First-principles data

According to r²SCAN+rVV10, tetragonal Sb2SnZn (P-4m2, #115) has a modulus of rigidity of 26.9 GPa, a tensile modulus of 68.6 GPa, a negative ratio of transverse to axial strain of 0.27, a ρ of 5.72 g/cm3, an incompressibility K of 50.5 GPa and a universal anisotropy of 0.54. Measurements on Sb2SnZn (I-42d) find a bulk modulus of 52.6 GPa (polycrystal, from pulse-echo speeds of sound extrapolated to zero porosity). Measurements on Sb2SnZn (phase not stated) find a density of 5.67 g/cm³ (298 K, X-ray).
At the r2SCAN meta-GGA level, monoclinic AuS2TeY4 (P2/m, #10) shows a B0 of 78 GPa.
At the r2SCAN meta-GGA level, orthorhombic Au3CaLa (Cmcm, #63) shows a reflectivity at 450 nm of 45 %, a reflectivity at 550 nm of 49 %, a reflectivity at 633 nm of 56 % and a reflectivity at 650 nm of 57 %.
According to r2SCAN meta-GGA, rhombohedral B6Co12Sr (R-3m, #166) has a Co 3d PDOS per atom integrated over occupied states of 7.8, a Co 3d-band center vs. EF (occupied states) of -2.25 eV, a B 2p PDOS per atom integrated over occupied states of 2.7 and a B 2p-band center vs. EF (occupied states) of -4.24 eV.
According to r2SCAN meta-GGA, SrCoAuP (P4/nmm) has a calculated E_gap with SO coupling of 0.00 eV.
At the r2SCAN meta-GGA level, CaYAg3 (Cmcm) shows a plasma energy of 4.31 eV, an rms electron group velocity at EF of 5.17 ×10⁵ m/s, a ρλ of 15.2 ×10⁻¹⁶ Ω m², a ħω_p,min of 3.60 eV, a plasma frequency along the direction where it is highest of 5.00 eV and a resistivity × MFP along the best axis of 11.6 ×10⁻¹⁶ Ω m².
According to r2SCAN meta-GGA, orthorhombic MgSi2Sr6 (Immm, #71) has an average atomic basin volume of strontium from Bader analysis of 27.6 Å³, an average atomic basin volume of magnesium from Bader analysis of 70.3 Å³ and an average atomic basin volume of silicon from Bader analysis of 44.9 Å³.
According to r²SCAN+rVV10 shifted to the HSE06 gap, triclinic C28H40Cl4N2Nb (P1, #1) has a refractive index for 589 nm light polarised at an angle of 57° to the b-axis of 1.84, a 589 nm refractive index for polarization 34° off the c-axis of 1.88 and a refractive index for 589 nm light polarised at an angle of 34° to the b-axis of 1.98.